{"formula": "Pb8SeTe7", "sg": "C2/m", "case": "+0.8% uniaxial strain along [010]", "xc": "DFT-PBE", "maximum first-shell bond length around lead [Å]": 3.311, "average Poisson strain [%]": -0.244}
{"formula": "CoPdSbAs", "sg": "Pmm2, orthorhombic", "case": "-1.2% isotropic strain within the (001) plane", "xc": "PET-OMAD-S (machine-learned potential)", "strain energy [meV/atom]": 2.441, "mean in-plane normal stress in the tension-positive convention [GPa]": -1.970}
{"formula": "Lu4PdCd", "sg": "F-43m, cubic", "xc": "BLYP", "N(E) within ~0.4 eV of E_F [states/eV per atom]": 0.864}
{"formula": "TiV2W3N6", "sg": "Imm2", "case": "+3% uniaxial strain along [001]", "xc": "DFT-PBE", "volume [Å^3/atom]": 10}
{"formula": "SnSi5", "sg": "Imm2, orthorhombic", "xc": "PBE0@PBE", "computed minimum direct band gap [eV]": 1.775}
{"formula": "open-framework Si (Si24)", "xc": "DFT-PBEsol", "computed minimum direct band gap [eV]": 0.480, "expt.": "smallest direct gap 1.51 eV (single crystal, optical absorption)"}
{"formula": "YSbI6", "sg": "R3, rhombohedral", "xc": "PBE+D3(BJ)", "volume [Å^3/atom]": 41}
{"formula": "beta-Si3N4", "case": "-1.5% [0001] uniaxial strain", "xc": "PET-OMat-S (machine-learned potential)", "volume [Å^3/atom]": 11, "expt.": "unstrained Si3N4 (P63/m): volume 10.39 Å³/atom (200 K, diffraction)"}
{"formula": "CaZn3O4", "sg": "Amm2, orthorhombic", "xc": "DFT-PBEsol", "remark": "doubtful", "direction-averaged hole mass m_h (harmonic mean) [m_e]": 0.736}
{"formula": "Pb3Se2Te", "sg": "P-3m1, trigonal", "case": "-1.5% isotropic strain within the (0001) plane", "xc": "DFT-r2SCAN", "strain energy [meV/atom]": 3.276, "mean in-plane normal stress in the tension-positive convention [GPa]": -1.117}
{"formula": "GeSi2O6", "sg": "C2, monoclinic", "case": "+1.6% isotropic strain within the (100) plane", "xc": "GLLB-SC", "remark": "doubtful", "direction-averaged hole mass m_h (harmonic mean) [m_e]": 3.764}
{"formula": "B20 RuGe", "sg": "P213", "case": "-1.5% biaxial strain in the (001) plane", "xc": "PET-OMat-S (machine-learned potential)", "volume [Å^3/atom]": 14}
{"formula": "HfGeO4", "sg": "Pmmn, orthorhombic", "xc": "DFT (LDA)", "average electron effective mass [m_e]": 0.34}
{"formula": "Sr2GdAs2P4", "sg": "P21/c, monoclinic", "xc": "PBE+U", "magnetization M [μ_B/atom]": 0.8}
{"formula": "TiMo2S4Se2", "case": "two-dimensional (2D) nanosheet, same cell size and shape as TiSn2S4Se2", "xc": "DFT-PBE", "remark": "doubtful", "ionization potential [eV]": 5.8}
{"formula": "chalcopyrite LiInS2", "xc": "SCAN", "direction-averaged hole mass m_h (harmonic mean) [m_e]": 0.613}